DFT results

Compound & Space group & Case & Functional & Remark & Result & experiment \\
\hline
cubic lead fluoride & - & - & DFT-PBE & - & theoretical density 7.563 g/cm3; mean NN distance 2.595 Å; a-axis lattice constant 5.994 Å; avg. NN distance at the Pb site (8 neighbors) 2.595 Å & density 7.79 g/cm³ (fluorite, single crystal, 300 K, X-ray density), a = 5.927 Å (β, fluorite type) \\
CdO (cadmium oxide) & P4/nmm & - & PBE+D3(BJ) & - & theoretical density 7.669 g/cm3; mean NN distance 2.276 Å; a-axis lattice constant 4.200 Å; lattice parameter c 3.152 Å; avg. NN distance at the Cd site (4 neighbors) 2.276 Å & CdO (rock-salt, Fm-3m): density 8.15 g/cm³ \\
Mn3Co3In2 & P-4m2 & - & DFT-PBEsol & - & theoretical density 8.739 g/cm3; mean NN distance 2.654 Å; a-axis lattice constant 3.765 Å; lattice parameter c 7.656 Å; avg. NN distance at the In site (12 neighbors) 2.677 Å & - \\
Zn3SSe2 & P3m1 & - & DFT-PBE & - & theoretical density 3.892 g/cm3; mean NN distance 2.365 Å; a-axis lattice constant 4.002 Å; lattice parameter c 23.76 Å; avg. 1NN shell distance (Zn site) 2.494 Å & - \\
Pb3C2Ge & P3m1 & - & rev-vdW-DF2 & - & theoretical density 8.664 g/cm3; mean NN distance 2.399 Å; a-axis lattice constant 3.710 Å; lattice parameter c 23.10 Å; avg. 1NN shell distance (Pb site) 2.301 Å & - \\
Mg2Zn2S3Se & P3m1 & - & DFT-PBEsol & - & theoretical density 3.402 g/cm3; mean NN distance 2.379 Å; a-axis lattice constant 3.924 Å; lattice parameter c 12.98 Å; avg. NN distance at the Mg site (4 neighbors) 2.469 Å & - \\
GaInSb2 & P3m1 & - & DFT-PBEsol & - & theoretical density 5.627 g/cm3; mean NN distance 2.698 Å; a-axis lattice constant 4.453 Å; lattice parameter c 7.356 Å; avg. NN distance at the In site (4 neighbors) 2.788 Å & - \\
Sn2BiNbO6 & Pmm2 & - & rVV10 & - & theoretical density 6.186 g/cm3; mean NN distance 2.078 Å; a-axis lattice constant 3.924 Å; length of lattice vector b 8.025 Å; lattice parameter c 5.416 Å; avg. NN distance at the Sn site (6 neighbors) 2.570 Å & - \\
Sc2CoMoO6 & C2/m & - & DFT-PBE & doubtful & theoretical density 4.822 g/cm3; mean NN distance 1.993 Å; a-axis lattice constant 9.734 Å; length of lattice vector b 5.544 Å; lattice parameter c 5.038 Å; ∠(a, c) of the conventional cell 120.3 deg & - \\
full-Heusler VMn2Si & - & - & DFT-PBEsol & - & theoretical density 7.145 g/cm3; mean NN distance 2.425 Å; a-axis lattice constant 5.600 Å; avg. NN distance at the Si site (8 neighbors) 2.425 Å & - \\
ScAlO3 (scandium aluminate) & Cm & - & DFT-PBEsol & - & theoretical density 3.828 g/cm3; mean NN distance 1.877 Å; a-axis lattice constant 11.76 Å; length of lattice vector b 3.087 Å; lattice parameter c 5.753 Å; ∠(a, c) of the conventional cell 94.53 deg & ScAlO3 (perovskite, Pnma): density 4.28 g/cm³ \\
RuMnPtNi & Pmmm & - & DFT-PBEsol & - & theoretical density 13.45 g/cm3; mean NN distance 2.579 Å; a-axis lattice constant 3.559 Å; length of lattice vector b 3.734 Å; lattice parameter c 3.808 Å; avg. NN distance at the Mn site (12 neighbors) 2.617 Å & - \\
ZrCoP & F-43m & - & DFT-PBE & - & theoretical density 6.502 g/cm3; mean NN distance 2.467 Å; a-axis lattice constant 5.698 Å; avg. NN distance at the P site (4 neighbors) 2.467 Å & - \\
TaVO4 & Pmmm & - & DFT-r2SCAN & - & theoretical density 7.364 g/cm3; mean NN distance 1.976 Å; a-axis lattice constant 3.028 Å; length of lattice vector b 6.638 Å; lattice parameter c 6.639 Å; avg. NN distance at the V site (6 neighbors) 2.025 Å & - \\
TaSiC2 & P3m1 & P3m1-type order, 12% pairs of dissimilar atoms & DFT-PBE & - & theoretical density 7.818 g/cm3; mean NN distance 1.977 Å; a-axis lattice constant 3.231 Å; lattice parameter c 21.89 Å & - \\
Pb2GeS3 & P3m1 & - & DFT-PBEsol & - & theoretical density 6.923 g/cm3; mean NN distance 2.828 Å; a-axis lattice constant 4.022 Å; lattice parameter c 19.97 Å; avg. NN distance at the S site (6 neighbors) 2.860 Å & - \\
Pb2ZrTiO6 & P4mm & - & DFT-PBEsol & - & theoretical density 7.968 g/cm3; mean NN distance 2.038 Å; a-axis lattice constant 5.634 Å; lattice parameter c 4.264 Å; shortest Pb–X distance (X any atom) 2.522 Å & - \\
Ba4HfSnNb2O12 & P4/mmm & - & DFT-PBEsol & - & theoretical density 7.295 g/cm3; mean NN distance 2.219 Å; a-axis lattice constant 5.803 Å; lattice parameter c 8.275 Å; avg. NN distance at the Nb site (6 neighbors) 2.051 Å & - \\
LiTi2Te4 & Fd-3m & - & DFT-PBEsol & - & theoretical density 5.529 g/cm3; mean NN distance 2.638 Å; a-axis lattice constant 11.38 Å; avg. NN distance at the Te site (4 neighbors) 2.729 Å & - \\
Li2Ca2Mg2O5 & P-3m1 & - & DFT-PBE & - & theoretical density 3.096 g/cm3; mean NN distance 2.167 Å; a-axis lattice constant 3.227 Å; lattice parameter c 13.24 Å; avg. NN distance at the Ca site (6 neighbors) 2.355 Å & - \\
Zr2O3S & Pmm2 & - & DFT-PBE & - & theoretical density 4.287 g/cm3; mean NN distance 2.102 Å; a-axis lattice constant 3.957 Å; length of lattice vector b 7.246 Å; lattice parameter c 7.093 Å; avg. NN distance at the S site (4 neighbors) 2.678 Å & - \\
MgCuO2 & I4_1/amd & - & DFT-r2SCAN & - & theoretical density 5.239 g/cm3; mean NN distance 2.014 Å; a-axis lattice constant 4.013 Å; lattice parameter c 9.433 Å; shortest Cu–X distance (X any atom) 2.014 Å & - \\
L12 TiPt3 & Pm-3m & - & DFT-PBEsol & - & theoretical density 17.75 g/cm3; mean NN distance 2.756 Å; a-axis lattice constant 3.898 Å; avg. NN distance at the Pt site (12 neighbors) 2.756 Å & a = 3.916 Å (experimental value quoted from earlier literature) \\
HfNbC2 & P4/mmm & - & DFT-PBE & - & theoretical density 10.32 g/cm3; mean NN distance 2.274 Å; a-axis lattice constant 3.233 Å; lattice parameter c 4.549 Å; avg. NN distance at the Hf site (6 neighbors) 2.282 Å & - \\